Simulation summary

HISS gives Ti3CoRh2 (space group P4/mmm) an average DOS within approximately ±0.4 eV of the Fermi level of 0.311 states/eV per atom and a largest single-site spin moment (m_max) of 1.779 μB.
GFN1-xTB (tight binding) gives rhombohedral WS2 (+1.2% biaxial strain in the (0001) plane) (remark: doubtful: it relaxed to a cell whose proportions differ from the given one's by over 8%) a mean atomic volume of 17.3 Å³ per atom. Measurements on unstrained WS2 (R3m) find a volume of 17.74 Å³/atom (diffraction).
DFT-PBEsol gives NaGaO2 (space group I-42d) (-1% biaxial strain in the (100) plane) a mean atomic volume of 12.8 Å³ per atom. When unstrained NaGaO2 (Pna21) is measured, the volume is 13.12 Å³/atom (diffraction).
DFT-PBEsol predicts that Ga7P3Bi2Sb2 (space group R3m) (on the lattice of In7P3Bi2Sb2) has an average DOS within approximately ±0.4 eV of the Fermi level of 0.176 states/eV per atom.
DFT-HSE06 predicts that IrCuIn4 (space group P4/mmm) has an average DOS within approximately ±0.2 eV of the Fermi level of 0.411 states/eV per atom.
EAM (force field) predicts that Ti2MoCu (space group P4/mmm) (remark: doubtful: it relaxed to a cell whose proportions differ from the given one's by over 8%; without LO-TO splitting) has a highest optical phonon frequency at Γ of 250 1/cm.
HISS predicts that Al5N2Sb3 (space group Imm2) has a mean atomic volume of 19.3 Å³ per atom.
OFR2 predicts that MoNi2 (space group Cmcm) has a formation enthalpy of -0.08 eV per atom.
HSE06+D3(BJ) gives MgNbVO2F8 (space group Cm) a computed band gap of 4.79 eV.
DD-RSH-CAM gives PbTe (space group P63/mmc) a computed minimum direct energy gap of 1.570 eV. In the lab, PbTe (rocksalt, Fm-3m) shows a smallest direct gap of 0.32 eV (300 K, direct).
DFT-r2SCAN predicts that HfNb (space group Fd-3m) (remark: without LO-TO splitting) has a highest optical phonon frequency at Γ of 163 1/cm.
rigid-ion Morse (force field) predicts that Li2O (space group Pnma) (+1.6% uniaxial strain along [100], other dimensions held) has a strain energy per atom of 1.111 meV per atom and a σ (uniaxial, tension positive) of 2.791 GPa.
MS1 predicts that InAl2N3 (space group Cc) has a mean atomic volume of 12.0 Å³ per atom.
r²SCAN-L gives CuZnGa (space group P-62m) an average DOS within approximately ±0.2 eV of the Fermi level of 0.215 states/eV per atom.
DFT-r2SCAN predicts that K2RbBiF6 (space group R3) has an orientationally averaged electronic relative permittivity ε_r,∞ of 2.111, a direction-averaged n(0) of 1.453 and a refractive index difference n_e − n_o of -0.018.
DFT-r2SCAN predicts that MgSn2ZnTe4 (space group C2/m) has a mean atomic volume of 28.6 Å³ per atom.